Calculated properties

* ZrGeSi₄N₈ (Pm), -2.4% biaxial strain parallel to (001): DFT (PBE) lattice parameter a 7.732 Å, length of lattice vector b 2.957 Å, cell parameter along the c axis 8.001 Å, crystallographic density Dx 3.952 g/cc, mean nearest-neighbour (NN) spacing 1.760 Å, minimum first-shell coordination distance d_min of N 1.703 Å
* AlYO3 (P3m1), at 4.5 GPa: r2SCAN meta-GGA lattice parameter a 3.295 Å, cell parameter along the c axis 6.155 Å, crystallographic density Dx 4.704 g/cc, mean nearest-neighbour (NN) spacing 1.956 Å, average distance from the Y site to its 6 nearest neighbors 2.220 Å; vs experiment: AlYO3 (orthorhombic perovskite, Pnma) at ambient pressure: density = 5.35 g/cm³
* Ta₄Nb₄SiCN₄ (C222), -1.5% biaxial strain parallel to (001): DFT (PBEsol) lattice parameter a 6.212 Å, length of lattice vector b 8.721 Å, cell parameter along the c axis 6.491 Å, crystallographic density Dx 11.25 g/cc, mean nearest-neighbour (NN) spacing 2.121 Å, minimum first-shell coordination distance d_min of C 2.096 Å
* PtPdSi₂ (Pmn2₁): r2SCAN meta-GGA lattice parameter a 3.564 Å, length of lattice vector b 5.579 Å, cell parameter along the c axis 6.014 Å, crystallographic density Dx 9.934 g/cc, mean nearest-neighbour (NN) spacing 2.424 Å, minimum first-shell coordination distance d_min of Pd 2.413 Å
* SnS2 (I-42d), +2.4% biaxial strain in the (001) plane: DFT (PBE) lattice parameter a 6.286 Å, cell parameter along the c axis 9.602 Å, crystallographic density Dx 3.201 g/cc, mean nearest-neighbour (NN) spacing 2.435 Å, minimum first-shell coordination distance d_min of S 2.435 Å, longest S–X distance (X = first-shell neighbor) 2.435 Å; vs experiment: unstrained SnS2 (α): density = 4.5 g/cm³
* RuCo₄Si₁₀ (C2/m): DFT (PBE) lattice parameter a 12.24 Å, length of lattice vector b 3.809 Å, cell parameter along the c axis 9.216 Å, crystallographic density Dx 5.182 g/cc, mean nearest-neighbour (NN) spacing 2.306 Å, lattice parameter β (conventional cell) 112.9 degrees
* Co₇Cu (C2/m), under uniaxial strain of +1% in the [001] direction: DFT (PBEsol) lattice parameter a 7.763 Å, length of lattice vector b 3.485 Å, cell parameter along the c axis 7.049 Å, crystallographic density Dx 9.297 g/cc, mean nearest-neighbour (NN) spacing 2.442 Å, minimum first-shell coordination distance d_min of Cu 2.466 Å
* ordered GaTe₀.₅S₀.₅ (R-3m), -0.5% biaxial strain parallel to (10-10): r2SCAN meta-GGA lattice parameter a 3.950 Å, cell parameter along the c axis 19.04 Å, crystallographic density Dx 5.822 g/cc, mean nearest-neighbour (NN) spacing 2.723 Å, minimum first-shell coordination distance d_min of S 2.676 Å, longest S–X distance (X = first-shell neighbor) 2.704 Å
* Tl₂Ge₂Br₃I₃ (Pmmm), at 1.5 GPa: DFT (PBE) lattice parameter a 5.340 Å, length of lattice vector b 5.653 Å, cell parameter along the c axis 11.68 Å, crystallographic density Dx 5.531 g/cc, mean nearest-neighbour (NN) spacing 2.993 Å, average distance from the Tl site to its 12 nearest neighbors 3.970 Å
* SnSi2CGe2 (Imm2), +1.2% biaxial strain in the (100) plane: DFT (PBE) lattice parameter a 3.821 Å, length of lattice vector b 11.46 Å, cell parameter along the c axis 5.491 Å, crystallographic density Dx 4.588 g/cc, mean nearest-neighbour (NN) spacing 2.147 Å, minimum first-shell coordination distance d_min of Sn 2.309 Å
* CoPtNi₂Si₄ (Pm): r2SCAN meta-GGA lattice parameter a 5.186 Å, length of lattice vector b 3.384 Å, cell parameter along the c axis 5.738 Å, crystallographic density Dx 7.978 g/cc, mean nearest-neighbour (NN) spacing 2.285 Å, lattice parameter β (conventional cell) 90.43 degrees
* Cd₄SbB₃O₁₀ (Cm): DFT (PBE) lattice parameter a 8.060 Å, length of lattice vector b 16.25 Å, cell parameter along the c axis 3.579 Å, crystallographic density Dx 5.501 g/cc, mean nearest-neighbour (NN) spacing 1.656 Å, lattice parameter β (conventional cell) 100.3 degrees
* Cu₂ZnZrS₄ (I-42m), under uniaxial strain of -1.5% in the [001] direction: DFT (PBEsol) lattice parameter a 5.465 Å, cell parameter along the c axis 10.34 Å, crystallographic density Dx 4.431 g/cc, mean nearest-neighbour (NN) spacing 2.303 Å, minimum first-shell coordination distance d_min of S 2.280 Å, longest S–X distance (X = first-shell neighbor) 2.425 Å
* CdZnSn₂O₆ (R3), under uniaxial strain of +0.75% in the [0001] direction: DFT (PBEsol) lattice parameter a 5.390 Å, cell parameter along the c axis 14.48 Å, crystallographic density Dx 6.989 g/cc, mean nearest-neighbour (NN) spacing 2.062 Å, minimum first-shell coordination distance d_min of Zn 2.052 Å, longest Zn–X distance (X = first-shell neighbor) 2.295 Å
* L10 PtZn (P4/mmm), -0.5% biaxial strain parallel to (001): DFT (PBE) lattice parameter a 2.864 Å, cell parameter along the c axis 3.541 Å, crystallographic density Dx 14.89 g/cc, mean nearest-neighbour (NN) spacing 2.690 Å, minimum first-shell coordination distance d_min of Pt 2.690 Å, longest Pt–X distance (X = first-shell neighbor) 2.864 Å; vs experiment: unstrained PtZn (P4/mmm): a = 2.864, c = 3.51 Å (diffraction)
* TiMoN2 (P3m1), +2.4% biaxial strain in the (0001) plane: DFT (PBE) lattice parameter a 2.958 Å, cell parameter along the c axis 21.70 Å, crystallographic density Dx 6.939 g/cc, mean nearest-neighbour (NN) spacing 2.168 Å, minimum first-shell coordination distance d_min of Mo 2.199 Å, longest Mo–X distance (X = first-shell neighbor) 2.227 Å
* MgZn₂O₃ (Cm), 44% unlike-species pairs, Cm ordering: DFT (PBEsol) lattice parameter a 11.78 Å, length of lattice vector b 3.259 Å, cell parameter along the c axis 7.643 Å, crystallographic density Dx 4.740 g/cc, mean nearest-neighbour (NN) spacing 1.970 Å, lattice parameter β (conventional cell) 104.1 degrees
* In₂GaAlO₆ (P-6m2), under uniaxial strain of +3% in the [11-20] direction: DFT-LDA lattice parameter a 3.254 Å, cell parameter along the c axis 11.76 Å, crystallographic density Dx 6.371 g/cc, mean nearest-neighbour (NN) spacing 1.938 Å, minimum first-shell coordination distance d_min of O 1.849 Å, longest O–X distance (X = first-shell neighbor) 2.177 Å
* HfTi4N5 (Immm), at 4 GPa: DFT (PBE) lattice parameter a 3.038 Å, length of lattice vector b 4.301 Å, cell parameter along the c axis 15.20 Å, crystallographic density Dx 7.358 g/cc, mean nearest-neighbour (NN) spacing 2.123 Å, minimum first-shell coordination distance d_min of N 2.107 Å
* WMo2ReS8 (P-6m2): PBE+D3(BJ) lattice parameter a 3.147 Å, cell parameter along the c axis 24.02 Å, crystallographic density Dx 6.596 g/cc, mean nearest-neighbour (NN) spacing 2.401 Å
* CaPd₅ (P6/mmm), +1.6% biaxial strain parallel to (0001): DFT (PBEsol) lattice parameter a 5.341 Å, cell parameter along the c axis 4.335 Å, crystallographic density Dx 8.869 g/cc, mean nearest-neighbour (NN) spacing 2.731 Å, minimum first-shell coordination distance d_min of Ca 3.084 Å, longest Ca–X distance (X = first-shell neighbor) 3.440 Å; vs experiment: unstrained CaPd5 (P6/mmm): a = 5.147, c = 4.224 Å (diffraction)
* ScIn₂GaN₄ (P3m1), -1.2% biaxial strain parallel to (0001): DFT (PBE) lattice parameter a 3.435 Å, cell parameter along the c axis 11.30 Å, crystallographic density Dx 5.758 g/cc, mean nearest-neighbour (NN) spacing 2.067 Å, minimum first-shell coordination distance d_min of N 1.952 Å, longest N–X distance (X = first-shell neighbor) 2.206 Å
* A15 Zr₃Au (Pm-3n): DFT (PBE) lattice parameter a 5.523 Å, crystallographic density Dx 9.275 g/cc, mean nearest-neighbour (NN) spacing 2.843 Å, minimum first-shell coordination distance d_min of Zr 2.762 Å, longest Zr–X distance (X = first-shell neighbor) 3.382 Å; vs experiment: a = 5.482 Å (A15)
* HfWO₅ (Pmn2₁), -2% biaxial strain parallel to (010): DFT (PBE) lattice parameter a 3.784 Å, length of lattice vector b 3.986 Å, cell parameter along the c axis 13.08 Å, crystallographic density Dx 7.447 g/cc, mean nearest-neighbour (NN) spacing 1.890 Å, minimum first-shell coordination distance d_min of Hf 1.990 Å
* BaAg₂S₂ (P-3m1): DFT (PBEsol) lattice parameter a 4.311 Å, cell parameter along the c axis 7.140 Å, crystallographic density Dx 6.029 g/cc, mean nearest-neighbour (NN) spacing 2.713 Å; vs experiment: a = 4.386, c = 7.194 Å (diffraction)
* Cu3Au-type Ni₃Mn: DFT (PBEsol) lattice parameter a 3.504 Å, crystallographic density Dx 8.913 g/cc, mean nearest-neighbour (NN) spacing 2.478 Å; vs experiment: a = 3.59 Å (295 K)
* Au4C3 (R-3m): PBE+D3(BJ) lattice parameter a 3.225 Å, cell parameter along the c axis 33.42 Å, crystallographic density Dx 13.63 g/cc, mean nearest-neighbour (NN) spacing 2.102 Å
* Ni₃GeO₄ (Cm), under uniaxial strain of -2% in the [001] direction: rev-vdW-DF2 lattice parameter a 4.273 Å, length of lattice vector b 4.167 Å, cell parameter along the c axis 8.979 Å, crystallographic density Dx 6.644 g/cc, mean nearest-neighbour (NN) spacing 1.981 Å, minimum first-shell coordination distance d_min of O 1.941 Å
* Al₄PSbAs₂ (I-4): r2SCAN meta-GGA lattice parameter a 5.751 Å, cell parameter along the c axis 11.48 Å, crystallographic density Dx 3.589 g/cc, mean nearest-neighbour (NN) spacing 2.448 Å, minimum first-shell coordination distance d_min of Sb 2.620 Å, longest Sb–X distance (X = first-shell neighbor) 2.620 Å
* Pt2GeSi (P21/m), +1.5% biaxial strain in the (010) plane: DFT (PBE) lattice parameter a 5.819 Å, length of lattice vector b 3.615 Å, cell parameter along the c axis 6.225 Å, crystallographic density Dx 12.45 g/cc, mean nearest-neighbour (NN) spacing 2.467 Å, minimum first-shell coordination distance d_min of Pt 2.426 Å
* MoReS₃Se (P3m1), -3% biaxial strain parallel to (0001): PBE+D3(BJ) lattice parameter a 3.041 Å, cell parameter along the c axis 12.62 Å, crystallographic density Dx 7.515 g/cc, mean nearest-neighbour (NN) spacing 2.408 Å, minimum first-shell coordination distance d_min of Mo 2.379 Å, longest Mo–X distance (X = first-shell neighbor) 2.381 Å
* NaCuSe (P4/nmm): DFT (PBE) lattice parameter a 4.106 Å, cell parameter along the c axis 6.898 Å, crystallographic density Dx 4.727 g/cc, mean nearest-neighbour (NN) spacing 2.712 Å, minimum first-shell coordination distance d_min of Se 2.564 Å, longest Se–X distance (X = first-shell neighbor) 2.564 Å; vs experiment: a = 4.1, c = 6.82 Å (diffraction)